Calculated properties

Within r²SCAN+rVV10, Zr2IBrCl2 (space group P-1) is found to have a volume of 25.7 Å3/atom. Within r2SCAN meta-GGA, UBaSb2N (space group P4/nmm) is found to have a volume of 27.1 Å3/atom. Within r²SCAN+U, NiNa3O4 (space group P2/c) is found to have a volume of 11.1 Å3/atom. Ti2Sc2B5C (space group P-3m1) was studied in r2SCAN meta-GGA, where its volume equals 10.4 Å3/atom. SnPdZr (space group P63mc) was studied in r2SCAN meta-GGA, where its volume equals 20.3 Å3/atom. As measured, SnPdZr (F-43m) has a volume of 21.05 Å³/atom (diffraction). Within r²SCAN+rVV10, ordered Ta1.5Nb0.5B2S (space group P3m1) (spin polarisation off) is found to have a volume of 13.2 Å3/atom. Within r²SCAN+rVV10, Tl2CdSnTe4 (space group I-42m) is found to have a volume of 32.8 Å3/atom. As measured, it has a volume of 32.02 Å³/atom (175 K, diffraction). MgH2 (space group Pa-3) was studied in HSE06 hybrid DFT, where its volume equals 9.1 Å3/atom. As measured, MgH2 (P42/mnm) has a volume of 10.27 Å³/atom (diffraction). NiH3AsO6 (space group P63) was studied in r²SCAN+rVV10, where its volume equals 8.4 Å3/atom. Within GGA-PBE, Be2NiB2 (space group Pmmn) is found to have a volume of 8.4 Å3/atom. Within r²SCAN+rVV10, Sn2Tl2S3 (space group C2/c) is found to have a volume of 27.3 Å3/atom. Within r²SCAN+rVV10, AlBaRbF6 (space group P63mc) is found to have a volume of 14.4 Å3/atom. Within r2SCAN meta-GGA, PtAsP (space group P213) is found to have a volume of 16.8 Å3/atom. Within r2SCAN meta-GGA, Pt2KTe3 (space group R-3m) is found to have a volume of 30.4 Å3/atom. Within GGA-PBE, CrCsP2S7 (space group C2) is found to have a volume of 27.5 Å3/atom. Measurements on CrCsP2S7 (C2) find a volume of 24.93 Å³/atom (290 K, diffraction). KLi2Sb (space group R-3m) was studied in r²SCANh, where its volume equals 27.9 Å3/atom. Within r²SCAN+rVV10, Ca5B3N6 (space group Im-3m) is found to have a volume of 14.0 Å3/atom. Within r2SCAN meta-GGA, RuLiSi (space group P4/nmm) is found to have a volume of 17.0 Å3/atom. Gd2Ge2WSiO12 (space group P312) was studied in r²SCAN+U, where its volume equals 11.8 Å3/atom. TmMg5Tl3 (space group Amm2) was studied in r2SCAN meta-GGA, where its volume equals 23.6 Å3/atom. Within r²SCAN+U+rVV10, V2Na7O2Cl9 (space group Immm) is found to have a volume of 19.5 Å3/atom. Within HSEsol, AuCsSb (space group Cmcm) is found to have a volume of 40.4 Å3/atom. CrLi2O2 (space group Immm) was studied in r²SCAN+rVV10, where its volume equals 9.9 Å3/atom. Within r2SCAN meta-GGA, ZrIr2 (space group Fd-3m) is found to have a volume of 16.8 Å3/atom. Measurements on ZrIr2 (Fd-3m) find a volume of 16.61 Å³/atom (diffraction). Sn5Li2 (space group P4/mbm) was studied in GGA-PBE, where its volume equals 24.2 Å3/atom. In the lab, it shows a volume of 23.56 Å³/atom (diffraction). Zr2NBr2 (space group P-3m1) was studied in r²SCAN+rVV10, where its volume equals 19.6 Å3/atom. Within r2SCAN meta-GGA, AlNiTh (space group P-62m) is found to have a volume of 19.3 Å3/atom. Within r²SCAN+rVV10, Lu2Ca2S5 (space group Cm) is found to have a volume of 22.7 Å3/atom. Within r2SCAN meta-GGA, Ca2C (space group Pnma) is found to have a volume of 19.1 Å3/atom. TaInOBr4 (space group P4) was studied in r2SCAN meta-GGA, where its volume equals 29.2 Å3/atom. K2S3 (space group Cmc21) was studied in GGA-PBE, where its volume equals 28.5 Å3/atom. Measurements on it find a volume of 27.08 Å³/atom (diffraction). Within r2SCAN meta-GGA, MnZn2S3 (space group I-4m2) is found to have a volume of 20.1 Å3/atom.